hexagonal Mn₃Sn (space group P6₃/mmc) / r²SCAN / D(E) averaged from about 0.2 eV below to about 0.2 eV above E_F 0.793 states/eV per atom / spin polarization near the Fermi level -53.71 % / maximum local spin moment 3.830 Bohr magnetons; vs experimental value: ordered moment = 3 μB (hexagonal, AB-stacked breathing kagome, for Mn, neutron diffraction)